Calculated properties

Calculations on delta′-niobium mononitride [P63/mmc] with rev-vdW-DF2 yield a volume of 11.0 A^3/atom. Experimentally, it has a volume of 10.55 Å³/atom (diffraction).
With GGA-PBEsol, we obtain for In2GaAlO4 [P-3m1] a volume of 12.2 A^3/atom.
With MACE-MPA-0 (machine-learned potential), we obtain for hexagonal TiGe [P63/mmc] a volume of 21.7 A^3/atom.
Calculations on orthorhombic CdSb2 [Pna21] with PET-OMat-S (machine-learned potential) yield a volume of 37.5 A^3/atom.
With SevenNet-l3i5 (machine-learned potential), we obtain for orthorhombic Ga3Al3P4As2 [Pmm2] (+2% uniaxial strain along [010]) a volume of 21.8 A^3/atom.
Calculations on cubic ordered AlSb0.25As0.75 [P-43m] (+1.5% biaxial strain in the (001) plane) with GGA-PBEsol yield a volume of 25.0 A^3/atom.
Calculations on hexagonal ordered Rb1.5K0.5MnO3 [P63/mcm] with PBE+U yield a volume of 15.2 A^3/atom.
Calculations on orthorhombic Cu4In3Sn [Pmm2] (+1.2% uniaxial strain along [001]) with MACE-MPA-0 (machine-learned potential) yield a volume of 18.3 A^3/atom.
With GGA-PBEsol, we obtain for rhombohedral InGaCuO4 [R3m] a volume of 11.6 A^3/atom.
Calculations on rhombohedral ordered Cd0.5Hg0.5ZrS3 [R32] (-1.6% biaxial strain in the (0001) plane) with GGA-PBEsol yield a volume of 21.8 A^3/atom.
Calculations on orthorhombic Pb3HfTi2O9 [Cmmm] with MACE-MPA-0+D3(BJ) (machine-learned potential) yield a volume of 13.0 A^3/atom.
With PBEsol+D3(BJ), we obtain for rhombohedral ordered AlP0.2As0.8 [R3m] a volume of 22.2 A^3/atom.
Calculations on tetragonal Na4BaN2 [I41/amd] (at 6 GPa) with PET-OMat-S+D3(BJ) (machine-learned potential) yield a volume of 18.8 A^3/atom.
With MACE-MPA-0 (machine-learned potential), we obtain for trigonal ordered ZnSe0.5Te0.5 [P3m1] a volume of 26.7 A^3/atom.
Calculations on tetragonal palladium(II) selenide (PdSe) [P42/m] (-1.5% biaxial strain in the (001) plane) with PET-OMAD-S (machine-learned potential) yield a volume of 19.2 A^3/atom. As measured, unstrained PdSe (P42/mbc) has a volume of 19.50 Å³/atom (153 K, diffraction).
Calculations on rhombohedral Hf2Zr2Ti3N7 [R3m] with LDA yield a volume of 10.4 A^3/atom.
With PET-OMat-S (machine-learned potential), we obtain for Mg4CdZnO6 [P2/m] a volume of 10.4 A^3/atom.
Calculations on tetragonal SrTiO3 [I4/mcm] (+1% uniaxial strain along [001]) with r²SCAN yield a volume of 12.0 A^3/atom. In experiments on unstrained SrTiO3 (I4/mcm), the volume is 11.84 Å³/atom (diffraction).
With SevenNet-l3i5 (machine-learned potential), we obtain for triclinic Al5InWO12 [P1] a volume of 10.0 A^3/atom.
Calculations on epsilon-FeSi-type nickel monosilicide with SevenNet-0 (machine-learned potential) yield a volume of 11.5 A^3/atom. In the lab, NiSi (Pnma) shows a volume of 12.10 Å³/atom (diffraction).
With GGA-PBEsol, we obtain for monoclinic ordered Mg0.25Cd0.5Hg0.25Te [Cm] a volume of 34.1 A^3/atom.
Calculations on monoclinic W7Nb [C2/m] with GGA-PBE yield a volume of 16.3 A^3/atom.
With MACE-MPA-0 (machine-learned potential), we obtain for tetragonal ordered Ta0.25Nb0.75Co2 [P-4m2] a volume of 12.8 A^3/atom.
With GGA-PBE, we obtain for TiWTe8 [P422] a volume of 29.8 A^3/atom.
Calculations on trigonal In3GaAl2N6 [P3m1] with PET-OMat-S (machine-learned potential) yield a volume of 13.5 A^3/atom.
With r²SCAN, we obtain for orthorhombic Ti3TaAl8 [Imm2] (+2% biaxial strain in the (010) plane) a volume of 16.1 A^3/atom.
With GGA-PBEsol, we obtain for hexagonal niobium phosphide (NbP) [P-6m2] a volume of 15.6 A^3/atom.
Calculations on IrPtSi4 [P4/mmm] with GGA-PBE yield a volume of 15.9 A^3/atom.
With CHGNet 0.3.0 (machine-learned potential), we obtain for orthorhombic Hf3NbO8 [Amm2] (+2.25% biaxial strain in the (001) plane) a volume of 11.6 A^3/atom.
Calculations on orthorhombic GaB3N4 [Imm2] (at 3 GPa) with LDA yield a volume of 9.3 A^3/atom.
With GGA-PBEsol, we obtain for BiGaN2 [R-3m] a volume of 12.9 A^3/atom.
Calculations on Fe9Pt2Ge [Cmmm] (-1% uniaxial strain along [100]) with PET-OMat-S (machine-learned potential) yield a volume of 12.7 A^3/atom.